Computed values

Q: What does DFT (LDA) give for a (010)-oriented Cu2MoTi surface (space group Pmn21) (9.6 Å thick layer)?
A: The work function Φ is 4.42 eV.

Task: estimate the DFT (LDA) result for a (11-20)-oriented ordered PbS0.6Se0.4 surface (space group R-3m) (6.3 Å thick layer).
Answer: work function Φ 4.51 eV

Task: estimate the DFT-PBEsol result for a (101)-oriented CuAl2-type FeZr2 surface (10.4 Å thick layer).
Answer: work function Φ 3.83 eV

Q: What does DFT-r2SCAN give for the (111) surface of isoferroplatinum (FePt3) (4.5 Å thick layer) (remark: not the ground state)?
A: The work function Φ is 5.36 eV.

Q: What does DFT-PBE give for a (010)-oriented slab of NiGe (approx. thickness 10 Å, Co instead of the outermost Ni)?
A: The work function Φ is 4.58 eV.

Q: What does DFT-PBEsol give for a (0001)-oriented AgAu2 surface (space group P-3m1) (7.0 Å thick layer) (remark: doubtful)?
A: The work function Φ is 5.13 eV.

Task: estimate the DFT-PBE result for a (100)-oriented Ga2Ag2ZrSr surface (space group Imm2) (4.3 Å thick layer).
Answer: work function Φ 3.33 eV

Q: What does DFT-PBE give for a neutral Te-on-Se antisite (Te_Se) (site 3 of 5) in a sheet of ZrHf2Se5Te (27 atoms per supercell) (remark: doubtful)?
A: The work function Φ is 4.92 eV.

In the lab, Nb3B2 (P4/mbm) shows a work function of 3.3 eV (thermionic emission).
Task: estimate the DFT-PBEsol result for a (100)-oriented Nb3B2 surface (space group P4/mbm) (9.2 Å thick layer).
Answer: work function Φ 3.99 eV

Task: estimate the DFT-PBEsol result for a (100)-oriented ZrSiSe surface (space group P4/nmm) (5.4 Å thick layer).
Answer: work function Φ 4.48 eV

Task: estimate the DFT (LDA) result for a 2D form of PtVSSe3 (space group Pm) (2 monolayers) (remark: doubtful).
Answer: work function Φ 4.90 eV

Q: What does DFT-PBE give for a (100)-oriented NbZrHfN3 surface (space group P21/m) (5.6 Å thick layer)?
A: The work function Φ is 4.40 eV.

Q: What does DFT-PBE give for a (100)-oriented AgHf2 surface (space group I4/mmm) (4.8 Å thick layer)?
A: The work function Φ is 3.68 eV.

Q: What does WC give for a (010)-oriented ordered Ga0.5Al0.5Sb surface (space group Cm) (11.2 Å thick layer)?
A: The work function Φ is 4.29 eV.

Task: estimate the DFT-PBE result for the (010) surface of Na2CoRuO4 (space group C2/m) (4.5 Å film).
Answer: work function Φ 3.29 eV

Task: estimate the DFT-PBEsol result for a (11-20)-oriented ordered InP0.5As0.5 surface (space group R-3m) (7.8 Å thick layer).
Answer: work function Φ 4.78 eV

Task: estimate the r2SCAN+rVV10 result for the (11-20) surface of CrN (space group P-6m2) (5.4 Å film).
Answer: work function Φ 4.71 eV

Q: What does DFT-r2SCAN give for a (110)-oriented Sn2Ni3Sb2 surface (space group C2/m) (11.3 Å thick layer)?
A: The work function Φ is 4.47 eV.

Task: estimate the vdW-DF-cx result for a 2D form of WTaS4 (space group Cm) (2 monolayers).
Answer: work function Φ 6.04 eV

Task: estimate the MS2 result for In at the Ge position (In_Ge) (4-fold site) in a sheet of Ge2PbC3 (+1.2% in-plane biaxial strain, 25% In doping) (remark: doubtful).
Answer: work function Φ 4.01 eV

Q: What does DFT-r2SCAN give for the (110) surface of SrCd (space group Pm-3m) (11.2 Å film)?
A: The work function Φ is 2.84 eV.

When VSe2 (P-3m1) is measured, the work function is 5 eV (film, 1 layer, 300 K, synchrotron photoemission).
Q: What does DFT (LDA) give for a sheet of VSe2 (space group P-3m1) (2 layers)?
A: The work function Φ is 5.35 eV.

Task: estimate the DFT (LDA) result for a (11-20)-oriented hexagonal MoP surface (6.4 Å thick layer).
Answer: work function Φ 4.80 eV

Task: estimate the DFT-r2SCAN result for the (010) surface of W3Re (space group Immm) (6.6 Å film).
Answer: work function Φ 4.91 eV

Task: estimate the DFT-PBEsol result for a (110)-oriented CuAgTi4 surface (space group P4/mmm) (8.2 Å thick layer).
Answer: work function Φ 3.97 eV

Task: estimate the RPBE result for a (111)-oriented antifluorite Be2B surface (space group Fm-3m) (15.8 Å thick layer).
Answer: work function Φ 4.05 eV

Q: What does DFT (LDA) give for a (0001)-oriented slab of Co2Fe (~12 Å slab cut parallel to {111} of the cubic parent structure, with Pd occupying the outermost Co sites)?
A: The work function Φ is 5.26 eV.

In the lab, RuO2 (P42/mnm) shows a work function of 5 eV (approximate, electrode).
Task: estimate the DFT-PBEsol result for a (100)-oriented rutile-type RuO2 surface (4.5 Å thick layer).
Answer: work function Φ 5.42 eV

Measurements on CoPdO2 (R-3m) find a work function of 7.8 eV (single crystal, (0001) face, scanning tunnelling microscopy).
Task: estimate the DFT-PBE result for a (11-20)-oriented delafossite CoPdO2 surface (space group R-3m) (4.3 Å thick layer).
Answer: work function Φ 4.75 eV

Task: estimate the DFT-PBE result for a (0001)-oriented ZnPd3 surface (space group P63/mmc) (6.8 Å thick layer).
Answer: work function Φ 4.94 eV

Q: What does DFT-PBEsol give for a (001)-oriented slab of GeO2 (approx. thickness 9 Å, Te instead of the outermost O)?
A: The work function Φ is 5.77 eV.

Q: What does DFT-PBEsol give for a neutral vacant Sb site (Va_Sb) in a sheet of BiSbSe3 (35 atoms per supercell)?
A: The work function Φ is 5.66 eV.